Relaxed structures from a DFT study of interstitial Cr in Dy2O3 (Ia-3)

They can include metastable forms and reference structures, such as a clean host or a free molecule. Learned potentials proposed many of the starting structures, and made any amorphous part.

A periodic cell (CrDy64O96, charge +4, atomic moments summing to 1.8 μB), relaxed in r2SCAN:
161
Lattice="-10.5989 -10.5989 0 -10.5989 0 -10.5989 0 -10.5989 -10.5989" pbc="T T T"
O -12.072 -11.954 -20.193
O -14.981 -14.245 -19.938
O -17.211 -16.944 -19.741
Dy -12.923 -10.587 -18.559
Dy -13.538 -15.943 -18.477
Dy -10.598 -7.949 -18.203
Dy -15.898 -13.248 -18.026
O -17.264 -14.874 -17.376
O -14.53 -11.624 -17.375
O -9.227 -9.55 -17.386
O -14.83 -17.396 -17.258
O -11.658 -12.075 -17.293
O -16.937 -19.693 -17.249
O -19.682 -17.273 -16.952
O -14.398 -14.522 -16.981
O -12.114 -9.222 -16.952
Dy -13.223 -18.204 -15.891
Dy -21.181 -15.907 -15.911
Dy -15.901 -15.921 -15.874
Dy -10.601 -15.9 -15.889
Dy -18.558 -13.615 -15.886
Dy -13.236 -12.884 -15.887
Dy -15.892 -10.574 -15.874
Dy -10.614 -10.59 -15.913
Dy -7.96 -8.289 -15.896
O -14.359 -19.821 -14.853
O -12.11 -14.524 -14.866
O -9.119 -11.973 -14.857
O -17.383 -17.284 -14.848
O -14.41 -9.211 -14.846
O -11.635 -17.39 -14.527
O -16.933 -14.41 -14.528
O -14.861 -12.087 -14.529
O -9.545 -9.118 -14.514
O -11.654 -6.779 -14.512
O -14.519 -16.947 -14.403
O -19.807 -14.865 -14.412
O -9.24 -14.857 -14.402
O -11.988 -11.633 -14.413
O -6.641 -9.591 -14.374
Dy -15.902 -18.52 -13.609
Dy -10.643 -13.25 -13.612
Dy -8.307 -10.592 -13.285
Dy -2.927 -10.509 -13.333
Dy -12.889 -5.303 -13.286
Dy -18.198 -15.9 -13.243
Dy -12.912 -15.89 -13.244
Dy -5.301 -13.247 -13.219
Dy -13.596 -10.598 -13.242
Dy -10.596 -18.549 -12.915
Dy -15.896 -13.248 -12.901
Dy -10.597 -7.948 -12.916
O -11.967 -20.157 -12.095
O -9.228 -16.94 -12.095
O -14.523 -14.851 -12.084
O -6.615 -11.816 -12.051
O -17.27 -11.646 -12.084
O -11.97 -9.542 -12.09
O -9.227 -6.354 -12.09
O -11.637 -14.405 -11.967
O -20.157 -12.092 -11.967
O -9.612 -12.065 -12.006
O -14.865 -9.064 -11.957
O -4.216 -9.124 -12.014
O -6.33 -6.834 -11.957
O -11.585 -3.831 -12.005
O -12.101 -17.278 -11.653
O -17.395 -14.541 -11.64
O -14.399 -11.956 -11.64
O -9.078 -9.241 -11.647
O -12.12 -6.655 -11.649
O -6.521 -14.367 -11.255
O -4.079 -12.126 -11.256
Dy -5.393 -10.313 -10.665
Dy -15.805 -5.583 -10.662
Dy -7.973 -18.227 -10.585
Dy -15.89 -15.893 -10.589
Dy -10.638 -15.922 -10.592
Dy -13.253 -13.581 -10.597
Dy -18.541 -12.916 -10.597
Dy -8.198 -12.878 -10.615
Dy -21.155 -10.574 -10.592
Dy -15.904 -10.603 -10.589
Dy -10.634 -10.56 -10.601
Dy -13.224 -8.309 -10.594
Dy -2.624 -8.27 -10.586
Dy -7.97 -7.587 -10.597
Dy -10.563 -5.338 -10.6
Dy -12.998 -3.018 -10.616
Cr -5.298 -13.248 -10.528
O -9.124 -14.541 -9.594
O -12.076 -11.964 -9.546
O -17.394 -9.218 -9.531
O -6.864 -9.232 -9.508
O -14.331 -6.661 -9.508
O -3.801 -6.68 -9.533
O -9.121 -3.933 -9.547
O -6.221 -12.245 -9.339
O -9.536 -17.402 -9.225
O -14.847 -14.405 -9.215
O -16.947 -12.093 -9.215
O -11.631 -9.1 -9.222
O -1.061 -9.095 -9.226
O -9.563 -6.798 -9.223
O -11.974 -14.854 -9.09
O -9.192 -11.654 -9.109
O -3.984 -9.552 -9.145
O -14.52 -9.542 -9.091
O -6.676 -6.354 -9.091
O -12.007 -4.241 -9.108
O -9.221 -1.044 -9.09
Dy -10.627 -13.268 -8.274
Dy -15.888 -7.981 -8.252
Dy -5.307 -7.917 -8.255
Dy -10.569 -2.63 -8.273
Dy -8.272 -15.909 -7.96
Dy -18.207 -10.603 -7.945
Dy -12.904 -10.596 -7.947
Dy -7.65 -10.561 -7.882
Dy -8.293 -5.301 -7.947
Dy -2.988 -5.295 -7.945
Dy -10.596 -7.95 -7.604
Dy -5.298 -2.649 -7.607
O -14.513 -11.65 -6.787
O -9.223 -9.563 -6.802
O -11.967 -6.339 -6.799
O -1.371 -6.346 -6.787
O -6.683 -4.247 -6.787
O -9.538 -14.422 -6.694
O -11.627 -12.1 -6.673
O -6.361 -9.103 -6.662
O -4.26 -6.803 -6.651
O -9.57 -3.798 -6.671
O -6.796 -11.977 -6.379
O -12.08 -9.227 -6.341
O -9.111 -6.673 -6.342
O -3.817 -3.933 -6.312
O -6.78 -1.366 -6.312
Dy -13.202 -12.915 -5.334
Dy -15.885 -10.566 -5.347
Dy -10.591 -10.6 -5.293
Dy -7.969 -8.298 -5.292
Dy -2.638 -7.607 -5.299
Dy -5.31 -5.331 -5.347
Dy -7.995 -2.981 -5.335
O -9.083 -11.974 -4.266
O -6.836 -6.677 -4.255
O -1.478 -3.924 -4.259
O -9.558 -9.108 -3.929
O -6.424 -3.858 -3.912
O -4.174 -1.441 -3.911
O -11.955 -11.64 -3.803
O -6.675 -9.551 -3.804
O -3.957 -6.305 -3.773
Dy -10.553 -13.246 -3.014
Dy -5.294 -7.977 -3.011
Dy -7.669 -5.39 -2.734
Dy -8.281 -10.607 -2.644
O -6.379 -6.773 -1.413
O -3.987 -4.077 -1.446
O -9.094 -9.219 -1.053

A periodic cell (CrDy32O48, charge +4, atomic moments summing to 1.8 μB), relaxed in r2SCAN with forces of up to 0.14 eV/Å left:
81
Lattice="0 0 -10.5989 0 10.5989 0 10.5989 0 0" pbc="T T T"
Dy 10.5 5.321 -10.567
Dy 2.653 8.252 -10.554
Dy 10.565 10.519 -10.566
Dy 5.284 10.571 -10.593
Dy 7.953 2.28 -10.545
Dy 5.32 5.311 -10.521
Dy 2.6 2.877 -10.354
O 1.442 6.648 -9.601
O 9.109 9.208 -9.574
O 3.77 1.312 -9.47
O 6.787 3.9 -9.544
O 0.96 3.811 -9.263
O 9.578 1.449 -9.228
O 6.306 6.753 -9.227
O 4.247 9.084 -9.212
O 6.664 1.014 -9.106
O 3.909 4.2 -9.115
O 9.203 6.307 -9.13
O 1.366 9.523 -9.085
Dy 5.323 2.61 -8.279
Dy 10.578 7.925 -8.294
Dy 2.282 5.336 -7.987
Dy 8.274 10.579 -7.964
Dy 7.587 5.281 -7.937
Dy 2.978 10.523 -7.91
Dy 10.537 2.651 -7.619
Dy 5.28 7.934 -7.606
O 1.352 1.062 -6.786
O 9.197 4.249 -6.794
O 3.895 6.336 -6.815
O 6.659 9.55 -6.774
O 6.281 3.814 -6.671
O 1.015 6.776 -6.689
O 9.556 9.108 -6.673
O 4.3 1.45 -6.631
O 9.072 1.361 -6.355
O 1.49 3.949 -6.425
O 6.751 6.653 -6.327
O 3.821 9.213 -6.297
Dy 2.656 2.382 -5.537
Dy 7.908 2.985 -5.357
Dy 10.543 10.55 -5.379
Dy 5.296 5.343 -5.333
Dy 10.574 5.29 -5.308
Dy 2.609 7.609 -5.347
Dy 7.94 8.266 -5.299
Dy 5.367 10.536 -5.339
O 9.095 6.669 -4.266
O 1.453 9.253 -4.311
O 6.768 1.352 -4.23
O 3.548 3.834 -4.011
O 9.474 3.767 -3.964
O 4.211 6.791 -3.944
O 6.338 9.069 -3.919
O 1.319 1.835 -3.817
O 6.643 4.312 -3.844
O 1.324 6.403 -3.798
O 9.212 9.586 -3.832
O 3.804 1.326 -3.415
Dy 10.529 7.962 -2.998
Dy 5.534 2.669 -2.937
Dy 8.272 5.324 -2.673
Dy 2.922 5.517 -2.665
Cr 2.638 2.63 -2.646
Dy 2.338 10.346 -2.639
Dy 7.591 10.538 -2.628
Dy 10.328 2.592 -2.361
Dy 5.332 7.899 -2.303
O 1.462 3.934 -1.878
O 9.219 0.951 -1.457
O 3.941 3.416 -1.479
O 6.65 6.276 -1.468
O 3.937 9.456 -1.504
O 9.525 6.792 -1.381
O 1.049 9.072 -1.357
O 1.714 1.429 -1.287
O 6.387 1.495 -1.337
O 9.092 3.912 -1.07
O 3.809 6.605 -0.991
O 6.764 9.193 -1.036
Dy 7.922 7.595 -0.003

A periodic cell (CrDy32O48, charge +2, atomic moments summing to 3.5 μB), relaxed in r2SCAN:
81
Lattice="0 0 -10.5989 0 10.5989 0 10.5989 0 0" pbc="T T T"
Dy 7.997 2.269 -10.559
Dy 2.628 2.967 -10.563
Dy 0.033 5.282 -10.583
Dy 5.299 5.311 -10.553
Dy 7.985 7.586 -10.585
Dy 5.337 10.525 -10.569
Dy 0.011 10.561 -10.594
O 3.822 1.324 -9.57
O 6.8 3.892 -9.512
O 1.523 6.652 -9.542
O 9.121 9.197 -9.531
O 9.567 1.443 -9.204
O 1.046 3.781 -9.204
O 6.379 6.764 -9.216
O 4.262 9.049 -9.23
O 6.69 0.993 -9.09
O 3.93 4.233 -9.094
O 9.239 6.301 -9.071
O 1.388 9.528 -9.109
Dy 5.292 2.605 -8.397
Dy 0.023 7.925 -8.288
Dy 7.658 5.272 -7.966
Dy 2.971 10.561 -7.969
Dy 2.322 5.273 -7.934
Dy 8.296 10.556 -7.923
Dy 10.585 2.617 -7.619
Dy 5.304 7.869 -7.639
O 1.356 1.02 -6.793
O 9.2 4.209 -6.762
O 3.961 6.289 -6.76
O 6.666 9.463 -6.776
O 4.156 1.543 -6.718
O 1.057 6.772 -6.665
O 9.572 9.057 -6.66
O 6.243 3.55 -6.511
O 3.78 9.159 -6.375
O 9.124 1.329 -6.307
O 1.454 3.921 -6.337
O 6.84 6.586 -6.35
Dy 2.463 2.312 -5.288
Cr 5.268 2.3 -5.349
Dy 0.006 5.311 -5.288
Dy 2.635 7.557 -5.292
Dy 8.016 8.214 -5.299
Dy 0.01 10.53 -5.291
Dy 8.113 2.961 -5.227
Dy 5.343 5.365 -5.22
Dy 5.288 10.243 -5.249
O 6.753 1.386 -4.283
O 3.892 3.873 -4.288
O 9.126 6.64 -4.22
O 1.546 9.207 -4.241
O 4.078 1.169 -3.976
O 1.034 1.444 -3.89
O 9.633 3.796 -3.883
O 4.272 6.79 -3.905
O 6.403 8.999 -3.898
O 1.391 6.312 -3.792
O 9.243 9.517 -3.794
O 6.711 4.209 -3.722
Dy 0.031 7.93 -2.967
Dy 5.365 2.703 -2.737
Dy 2.997 5.278 -2.633
Dy 8.333 5.281 -2.599
Dy 2.343 10.577 -2.636
Dy 7.635 10.559 -2.63
Dy 0.02 2.62 -2.257
Dy 5.331 7.892 -2.257
O 9.232 1.011 -1.481
O 1.396 4.231 -1.477
O 6.695 6.298 -1.458
O 3.978 9.555 -1.53
O 1.095 9.118 -1.394
O 6.395 1.441 -1.317
O 4.234 3.817 -1.304
O 9.592 6.786 -1.343
O 1.523 1.34 -1.038
O 9.127 3.897 -1.004
O 3.814 6.65 -1.042
O 6.836 9.192 -1.048
Dy 2.656 8.265 -0.005

A periodic cell (CrDy32O48, charge +2, atomic moments summing to 3.5 μB), relaxed in r2SCAN with forces of up to 0.16 eV/Å left:
81
Lattice="0 0 -10.5989 0 10.5989 0 10.5989 0 0" pbc="T T T"
Dy 0.009 0.055 -10.573
Dy 2.655 2.999 -10.594
Dy 5.305 5.301 -10.591
Dy 10.566 5.271 -10.558
Dy 7.899 7.616 -10.571
Dy 2.672 8.314 -10.563
O 9.093 9.257 -9.573
O 3.794 1.387 -9.543
O 6.795 3.932 -9.547
O 1.469 6.692 -9.518
O 9.53 1.532 -9.239
O 1.047 3.817 -9.224
O 6.317 6.8 -9.21
O 4.242 9.14 -9.212
O 6.656 1.058 -9.117
O 3.909 4.284 -9.081
O 9.2 6.355 -9.094
O 1.366 9.589 -9.094
Dy 10.565 7.985 -8.396
Dy 5.291 2.661 -8.295
Dy 8.248 0.03 -7.976
Dy 2.326 5.308 -7.973
Dy 2.972 0.029 -7.933
Dy 7.593 5.308 -7.937
Dy 10.576 2.7 -7.645
Dy 5.252 7.963 -7.629
O 1.34 1.106 -6.785
O 9.233 4.282 -6.765
O 3.864 6.377 -6.771
O 6.631 9.562 -6.801
O 4.243 1.525 -6.668
O 6.328 3.81 -6.67
O 9.482 9.107 -6.712
O 0.895 6.995 -6.517
O 9.058 1.418 -6.375
O 1.517 3.978 -6.364
O 6.722 6.664 -6.341
O 3.797 9.254 -6.318
Dy 5.273 0.057 -5.298
Dy 10.565 0.28 -5.271
Dy 2.681 2.358 -5.304
Dy 7.906 3.017 -5.3
Dy 5.269 5.271 -5.298
Cr 10.463 8.171 -5.325
Dy 7.719 8.288 -5.305
Dy 0.027 5.181 -5.222
Dy 2.767 7.629 -5.234
O 9.19 6.706 -4.324
O 1.412 9.2 -4.297
O 6.814 1.37 -4.248
O 3.792 3.94 -4.23
O 9.321 9.389 -3.959
O 1.062 1.571 -3.913
O 9.534 3.786 -3.905
O 4.297 6.79 -3.896
O 6.294 9.136 -3.905
O 3.912 1.065 -3.8
O 6.661 4.273 -3.802
O 1.384 6.376 -3.728
Dy 5.302 2.654 -2.977
Dy 0.048 7.89 -2.73
Dy 2.303 0.023 -2.642
Dy 3.006 5.3 -2.606
Dy 8.273 5.304 -2.642
Dy 7.615 10.596 -2.644
Dy 0.001 2.68 -2.266
Dy 5.286 7.961 -2.265
O 9.246 1.022 -1.534
O 1.362 4.285 -1.469
O 6.668 6.35 -1.488
O 3.903 9.571 -1.49
O 6.364 1.465 -1.405
O 4.266 3.796 -1.352
O 9.504 6.766 -1.313
O 1.072 9.144 -1.317
O 1.507 1.39 -1.055
O 9.079 3.934 -1.052
O 3.798 6.685 -1.011
O 6.79 9.238 -1.048
Dy 5.283 0.023 -0.006
Dy 7.923 2.317 -0.015

A periodic cell (CrDy64O96, charge +5, atomic moments summing to 0.9 μB), relaxed in r2SCAN with forces of up to 0.14 eV/Å left:
161
Lattice="-10.5989 -10.5989 0 -10.5989 0 -10.5989 0 -10.5989 -10.5989" pbc="T T T"
O -12.116 -11.952 -20.157
O -14.866 -14.353 -19.856
O -17.264 -16.948 -19.727
Dy -13.592 -15.897 -18.567
Dy -12.875 -10.607 -18.512
Dy -15.88 -13.274 -18.197
Dy -10.541 -7.945 -18.192
O -17.266 -14.845 -17.405
O -14.545 -11.601 -17.435
O -9.199 -9.567 -17.393
O -16.925 -19.713 -17.275
O -14.857 -17.383 -17.275
O -11.645 -12.083 -17.292
O -14.407 -14.509 -16.961
O -19.672 -17.275 -16.939
O -12.064 -9.225 -16.949
Dy -13.228 -18.177 -15.921
Dy -21.18 -15.903 -15.912
Dy -15.887 -15.869 -15.937
Dy -10.612 -15.889 -15.887
Dy -18.569 -13.599 -15.915
Dy -13.229 -12.909 -15.904
Dy -15.895 -10.63 -15.859
Dy -10.573 -10.611 -15.891
Dy -7.957 -8.319 -15.923
O -14.411 -9.232 -14.9
O -14.392 -19.819 -14.819
O -17.392 -17.276 -14.82
O -12.112 -14.525 -14.846
O -9.07 -11.976 -14.849
O -14.855 -12.101 -14.556
O -11.657 -17.368 -14.506
O -16.962 -14.404 -14.543
O -9.527 -9.129 -14.508
O -11.622 -6.808 -14.537
O -14.528 -16.922 -14.429
O -19.82 -14.86 -14.403
O -9.223 -14.847 -14.423
O -11.96 -11.649 -14.419
O -6.655 -9.574 -14.43
Dy -15.891 -18.548 -13.817
Dy -10.592 -13.249 -13.595
Dy -18.254 -15.845 -13.341
Dy -2.93 -10.652 -13.344
Dy -13.576 -10.594 -13.265
Dy -12.9 -5.298 -13.269
Dy -12.922 -15.89 -13.241
Dy -8.261 -10.611 -13.244
Dy -5.284 -13.282 -12.957
Dy -15.902 -13.209 -12.958
Dy -10.562 -18.524 -12.935
Dy -10.629 -7.975 -12.942
O -12.02 -20.137 -12.093
O -9.22 -16.941 -12.121
O -17.269 -11.654 -12.121
O -6.589 -11.63 -12.05
O -11.967 -9.554 -12.12
O -9.178 -6.359 -12.1
O -14.596 -14.864 -12.049
O -11.662 -14.396 -11.98
O -20.157 -12.094 -11.987
O -9.52 -12.103 -11.98
O -14.838 -9.108 -11.997
O -11.63 -3.8 -11.986
O -6.212 -6.945 -11.879
O -4.404 -8.906 -11.848
O -17.469 -14.533 -11.702
O -6.79 -14.511 -11.682
O -14.392 -11.985 -11.682
O -3.718 -11.952 -11.7
O -12.065 -6.663 -11.667
O -12.077 -17.258 -11.594
O -9.113 -9.245 -11.603
Cr -5.325 -7.907 -10.723
Dy -7.939 -18.219 -10.612
Dy -10.546 -15.871 -10.613
Dy -13.214 -13.57 -10.619
Dy -18.569 -12.881 -10.613
Dy -7.962 -12.923 -10.618
Dy -21.15 -10.642 -10.606
Dy -15.879 -10.593 -10.621
Dy -10.639 -10.628 -10.614
Dy -13.248 -8.277 -10.614
Dy -2.37 -8.333 -10.589
Dy -8.243 -7.57 -10.594
Dy -10.641 -5.25 -10.608
Dy -13.219 -3.01 -10.61
Dy -16.008 -15.559 -10.533
Dy -5.175 -10.901 -10.537
O -6.467 -9.027 -10.08
O -4.119 -6.863 -10.07
O -9.083 -14.515 -9.556
O -12.098 -11.981 -9.557
O -17.388 -9.245 -9.571
O -14.394 -6.653 -9.571
O -9.066 -3.947 -9.562
O -16.918 -12.146 -9.258
O -9.553 -17.391 -9.242
O -14.799 -14.441 -9.179
O -6.375 -12.037 -9.181
O -11.63 -9.103 -9.244
O -0.974 -9.131 -9.201
O -9.613 -6.759 -9.196
O -6.561 -6.586 -9.228
O -11.958 -14.854 -9.108
O -9.225 -11.642 -9.11
O -14.516 -9.549 -9.127
O -3.972 -9.372 -9.148
O -11.964 -4.242 -9.122
O -9.221 -1.055 -9.121
Dy -10.59 -13.249 -8.291
Dy -15.891 -7.949 -8.305
Dy -10.594 -2.647 -8.294
Dy -8.272 -15.906 -7.965
Dy -18.19 -10.599 -7.968
Dy -12.91 -10.592 -7.966
Dy -5.274 -7.97 -7.982
Dy -8.318 -5.287 -7.91
Dy -7.693 -10.731 -7.823
Dy -2.893 -5.168 -7.826
Dy -10.646 -7.953 -7.591
Dy -5.301 -2.619 -7.596
O -6.633 -4.31 -6.856
O -14.516 -11.649 -6.805
O -9.242 -9.557 -6.796
O -11.985 -6.331 -6.793
O -1.345 -6.339 -6.797
O -9.556 -14.409 -6.679
O -11.627 -12.087 -6.679
O -6.43 -9.165 -6.725
O -4.154 -6.736 -6.727
O -9.531 -3.827 -6.702
O -9.119 -6.675 -6.352
O -6.776 -1.391 -6.362
O -6.825 -11.988 -6.332
O -12.112 -9.222 -6.341
O -3.76 -3.912 -6.333
Dy -13.214 -12.899 -5.318
Dy -15.896 -10.628 -5.337
Dy -10.603 -10.592 -5.312
Dy -7.99 -8.276 -5.274
Dy -2.592 -7.623 -5.276
Dy -5.29 -5.273 -5.264
Dy -7.955 -2.99 -5.305
O -9.111 -11.97 -4.272
O -6.773 -6.666 -4.3
O -1.475 -3.926 -4.271
O -6.329 -3.796 -3.963
O -9.563 -9.089 -3.936
O -4.221 -1.495 -3.946
O -11.963 -11.638 -3.805
O -6.676 -9.543 -3.832
O -3.909 -6.354 -3.835
Dy -10.592 -13.249 -3.006
Dy -5.292 -7.949 -2.999
Dy -8.285 -10.598 -2.669
Dy -7.609 -5.303 -2.665
O -3.915 -4.239 -1.522
O -6.347 -6.79 -1.398
O -9.123 -9.234 -1.066
Dy -5.303 -5.304 -0.023

A periodic cell (CrDy32O48, charge +5, net moment 1 μB), relaxed in HSE06 with forces of up to 0.25 eV/Å left:
81
Lattice="0 0 -10.5989 0 10.5989 0 10.5989 0 0" pbc="T T T"
Dy 5.383 10.581 -10.588
Dy 10.3 5.23 -10.46
O 1.704 6.543 -9.709
O 3.892 1.412 -9.482
O 6.813 3.898 -9.541
O 3.737 4.78 -9.457
O 9.111 9.267 -9.542
O 9.619 1.542 -9.261
O 1.282 3.891 -9.303
O 6.36 6.755 -9.307
O 4.283 9.141 -9.23
O 6.721 1.045 -9.076
O 1.387 9.552 -9.118
O 9.248 6.424 -9.024
Dy 5.442 2.543 -8.22
Dy 10.569 8.048 -8.227
Dy 8.317 0.013 -7.915
Dy 7.616 5.321 -7.908
Dy 3.025 10.581 -7.892
Dy 2.307 5.281 -7.662
Dy 0.024 2.618 -7.598
Dy 5.333 7.947 -7.638
O 9.253 4.249 -6.855
O 1.394 1.028 -6.804
O 3.976 6.306 -6.762
O 6.695 9.554 -6.815
O 4.289 1.491 -6.679
O 6.365 3.817 -6.67
O 1.085 6.808 -6.729
O 9.578 9.109 -6.667
O 9.145 1.393 -6.35
O 6.826 6.685 -6.361
O 3.837 9.203 -6.351
O 1.481 3.898 -6.27
Dy 2.669 2.253 -5.304
Dy 7.969 2.982 -5.306
Dy 5.403 5.317 -5.286
Dy 10.533 5.318 -5.321
Dy 2.668 7.656 -5.302
Dy 7.968 8.301 -5.306
Dy 0.01 10.595 -5.288
Dy 5.327 10.596 -5.32
O 6.794 1.393 -4.26
O 3.857 3.898 -4.339
O 1.5 9.204 -4.256
O 9.109 6.686 -4.248
O 1.048 1.49 -3.929
O 9.571 3.815 -3.939
O 4.254 6.806 -3.877
O 6.358 9.108 -3.942
O 3.942 1.027 -3.804
O 6.683 4.246 -3.754
O 1.362 6.303 -3.846
O 9.24 9.552 -3.792
Dy 5.313 2.615 -3.011
Dy 0.006 7.944 -2.972
Dy 3.03 5.28 -2.944
Dy 7.618 0.015 -2.695
Dy 8.32 5.321 -2.703
Dy 2.313 10.58 -2.716
Dy 10.497 2.545 -2.388
Dy 5.367 8.047 -2.379
O 6.689 6.424 -1.585
O 9.215 1.046 -1.534
O 3.951 9.553 -1.491
O 1.052 9.141 -1.378
O 6.321 1.542 -1.347
O 4.063 3.887 -1.31
O 9.573 6.756 -1.299
O 1.598 4.779 -1.151
O 1.447 1.413 -1.128
O 9.12 3.897 -1.07
O 6.829 9.266 -1.068
O 3.628 6.541 -0.898
Dy 5.631 5.235 -0.147
Dy 7.969 2.264 -0.003
Dy 2.671 2.678 -0.007
Cr 2.665 5.424 -0.003
Dy 7.965 7.695 -0.001
Dy 2.669 8.511 -0.006
Dy 10.556 10.584 -0.02

A periodic cell (CrDy32O48, charge +4, net moment 2 μB), relaxed in HSE06 with forces of up to 0.18 eV/Å left:
81
Lattice="0 0 -10.5989 0 10.5989 0 10.5989 0 0" pbc="T T T"
Dy 2.692 3.054 -10.581
Dy 5.272 5.35 -10.554
Dy 7.98 7.469 -10.579
Dy 2.693 8.241 -10.575
Dy 0.339 0.085 -10.468
Cr 8.047 10.567 -10.518
O 8.998 9.361 -9.636
O 3.833 1.415 -9.521
O 6.77 3.949 -9.464
O 1.546 6.66 -9.518
O 6.868 0.686 -9.366
O 9.366 1.412 -9.296
O 4.289 9.157 -9.265
O 1.034 3.782 -9.242
O 6.369 6.8 -9.2
O 9.264 6.377 -9.097
O 3.948 4.255 -9.042
O 1.413 9.506 -9.005
Dy 5.264 2.723 -8.228
Dy 0.067 7.9 -8.216
Dy 3.039 0.005 -7.887
Dy 2.337 5.304 -7.898
Dy 7.631 5.351 -7.873
Dy 8.329 0.042 -7.655
Dy 0.023 2.699 -7.584
Dy 5.321 7.984 -7.603
O 1.397 1.076 -6.824
O 9.258 4.293 -6.778
O 3.953 6.372 -6.793
O 6.366 3.826 -6.66
O 9.571 9.115 -6.683
O 6.676 9.606 -6.725
O 4.295 1.51 -6.647
O 1.072 6.811 -6.648
O 9.169 1.429 -6.256
O 1.501 3.925 -6.337
O 6.814 6.715 -6.318
O 3.826 9.242 -6.325
Dy 0.105 0.011 -5.288
Dy 5.265 0.009 -5.253
Dy 2.683 2.341 -5.283
Dy 7.981 3.063 -5.275
Dy 0.046 5.321 -5.262
Dy 5.318 5.322 -5.298
Dy 2.683 7.621 -5.279
Dy 7.98 8.278 -5.266
O 6.804 1.422 -4.299
O 3.844 3.941 -4.24
O 9.155 6.714 -4.234
O 1.544 9.242 -4.229
O 1.08 1.512 -3.907
O 9.603 3.826 -3.895
O 4.296 6.817 -3.911
O 6.398 9.119 -3.851
O 6.707 4.303 -3.784
O 1.408 6.375 -3.771
O 9.285 9.615 -3.814
O 3.968 1.084 -3.742
Dy 5.343 2.708 -2.979
Dy 7.631 0.048 -2.85
Dy 0.047 7.987 -2.948
Dy 2.349 0.002 -2.675
Dy 3.026 5.31 -2.661
Dy 8.336 5.35 -2.683
Dy 0.108 2.726 -2.328
Dy 5.301 7.894 -2.341
O 3.973 9.507 -1.55
O 1.418 4.258 -1.516
O 6.703 6.375 -1.458
O 9.597 6.8 -1.355
O 6.53 1.513 -1.318
O 4.321 3.807 -1.329
O 1.095 9.158 -1.29
O 9.107 0.684 -1.181
O 9.195 3.946 -1.095
O 1.56 1.418 -1.048
O 3.824 6.663 -1.038
O 7.024 9.405 -0.865
Dy 5.084 0.081 -0.098
Dy 7.958 2.653 -0.004
Dy 0.091 5.348 -0.002

A periodic cell (CrDy32O48, charge +3, net moment 3 μB), relaxed in HSE06:
81
Lattice="0 0 -10.5989 0 10.5989 0 10.5989 0 0" pbc="T T T"
Dy 0.055 5.274 -10.596
O 3.815 1.381 -9.575
O 6.774 3.945 -9.622
O 1.517 6.663 -9.533
O 4.203 9.083 -9.266
O 8.873 9.15 -9.321
O 9.536 1.502 -9.236
O 1.065 3.785 -9.218
O 6.596 7.034 -9.16
O 6.649 1.1 -9.095
O 3.943 4.301 -9.131
O 1.359 9.608 -9.141
O 9.164 6.579 -8.867
Dy 5.261 2.673 -8.308
Dy 0.215 7.971 -8.241
Dy 2.992 0.031 -7.981
Dy 7.673 5.088 -7.985
Cr 7.958 7.943 -7.956
Dy 8.244 0.199 -7.927
Dy 2.326 5.256 -7.93
Dy 5.103 7.915 -7.671
Dy 0.058 2.614 -7.603
O 6.753 9.307 -7.045
O 1.375 0.986 -6.781
O 9.268 4.188 -6.816
O 3.96 6.278 -6.771
O 9.322 8.854 -6.751
O 4.253 1.502 -6.694
O 6.381 3.786 -6.676
O 7.046 6.737 -6.592
O 1.115 6.804 -6.646
O 3.801 9.223 -6.379
O 9.143 1.342 -6.29
O 1.504 3.906 -6.336
Dy 5.264 0.013 -5.316
Dy 2.652 2.293 -5.304
Dy 7.984 2.977 -5.269
Dy 5.319 5.248 -5.288
Dy 0.012 5.291 -5.304
Dy 2.688 7.591 -5.257
Dy 0.028 10.584 -5.26
Dy 7.93 8.228 -5.101
O 6.783 1.36 -4.314
O 3.841 3.923 -4.288
O 1.517 9.206 -4.251
O 9.098 6.633 -4.2
O 6.293 9.128 -3.958
O 1.028 1.461 -3.936
O 9.579 3.799 -3.919
O 4.316 6.768 -3.94
O 3.939 1.012 -3.839
O 6.696 4.239 -3.799
O 1.396 6.323 -3.812
O 9.238 9.52 -3.799
Dy 5.307 2.636 -3.008
Dy 0.047 7.917 -2.989
Dy 7.606 0.043 -2.686
Dy 3.01 5.291 -2.665
Dy 8.311 5.244 -2.627
Dy 2.308 10.595 -2.648
Dy 0.011 2.651 -2.305
Dy 5.271 7.969 -2.324
O 9.22 1.048 -1.514
O 1.379 4.275 -1.474
O 6.679 6.367 -1.514
O 3.922 9.563 -1.501
O 6.338 1.488 -1.393
O 4.29 3.826 -1.377
O 9.624 6.758 -1.355
O 1.002 9.118 -1.372
O 3.801 6.68 -1.062
O 6.819 9.253 -1.113
O 1.477 1.364 -1.025
O 9.134 3.927 -0.999
Dy 7.987 7.658 -0.212
Dy 5.29 5.301 -0.053
Dy 2.63 8.295 -0.056
Dy -0.001 0.038 -0.025
Dy 7.933 2.31 -0.044
Dy 2.667 2.994 -0.009
Dy 5.307 10.595 -0.008
